Simulation summary

Calculations on AuSbAs₂ in I-42d, no. 122 with MACE-MPA-0 (machine-learned potential) yield a formation energy of 0.08 eV atom⁻¹.
Calculations on Ba₄AuGa in P4/mmm, no. 123 with r2SCAN yield an intrinsic resistivity at 300 K of 77.9 micro-ohm cm.
With ωB97X, we obtain for NaAg₃ZrS₄ in P-43m, no. 215 a calculated Eg (direct) of 7.399 eV.
Calculations on Zn₃SeTe₂ in P6₃mc, no. 186 with PET-MAD-S 1.6 (machine-learned potential) yield a formation energy of -0.66 eV atom⁻¹.
With HISS, we obtain for tetragonal WO3 in P4/ncc (-2% biaxial strain in the (001) plane) a volume of 13.1 Å³/atom. Experiment gives unstrained WO3 (P4/ncc) a volume of 13.74 Å³/atom (diffraction).
With PBEsol, we obtain for Ni4AgIn in Cmmm a volume of 12.8 Å³/atom.
With HSE06, we obtain for Gd₃ScC in Pm-3m, no. 221 an elastic stiffness c44 of 20.64 GPa, a largest local magnetic moment (spin contribution) of 7.174 Bohr magnetons, a ν (Hill average) of 0.313, a vL (polycrystal) of 3.941 km/s, a polycrystalline shear wave velocity of 2.055 km/s and a θD^el of 230.2 K.
With HSE12s, we obtain for cubic perovskite BaMoO₃ in Pm-3m, no. 221 (+0.5% [001] uniaxial strain) a lowest zone-center optical phonon frequency (negative if imaginary) of 149.1 1/cm.